Computed values

[r2SCAN] SrPtSb (P-6m2): average volume per atom = 27 Å^3/atom
[r²SCAN+rVV10] IrCu8 (I4/mmm), +1.5% uniaxial strain along [110]: average volume per atom = 12 Å^3/atom
[HSE06] AlCd₂AgTe₄ (I4̄2m): calculated band gap = 1.8 eV
[HSE06] chalcopyrite GaCuS₂, -1.5% biaxial strain parallel to (001) (remark: without LO-TO splitting): maximum zone-center phonon frequency (no LO-TO splitting) = 371 1/cm [observed: unstrained GaCuS2 (chalcopyrite, I-42d): highest zone-centre phonon 372 cm⁻¹ (Raman spectroscopy)]
[PBEsol] rhombohedral FeLaO₃ (R3̄c), -3% uniaxial deformation along [0001] (remark: doubtful): average volume per atom = 11 Å^3/atom [observed: unstrained FeLaO3 (Pnma): volume 12.10 Å³/atom (50 K, diffraction)]
[HSE06] InLaGe₂ (P3̄m1): average volume per atom = 25 Å^3/atom
[PET-OMat-S (machine-learned potential)] Al₃NPAs (Imm2), -0.5% uniaxial deformation along [010]: average volume per atom = 17 Å^3/atom
[r2SCAN] AlSnInSc (Pmmm): density of states within about 0.2 eV of the Fermi energy = 0.420 states/eV per atom
[PET-OMAD-S (machine-learned potential)] VHf₃N₄ (Pmm2): frequency of the lowest Γ-point optical mode (negative values denote imaginary frequencies) = 125.9 1/cm
[N12] RuBaAs₂ (R3̄m) (remark: doubtful): ⟨vF⟩ = 3.003 10⁵ m/s
[PBEsol] AgZrMg₄ (P4/mmm): single-crystal elastic constant C33 = 65.30 GPa, single-crystal elastic constant C44 = 59.17 GPa, isotropic Poisson ratio (VRH) = 0.246, polycrystalline longitudinal sound velocity = 5.034 km s⁻¹, transverse wave speed cT in a polycrystalline solid = 2.921 km s⁻¹, Debye temperature from elastic constants = 353.4 K
[LDA] Cd₃BeTe₄ (Amm2): calculated band gap = 0.8 eV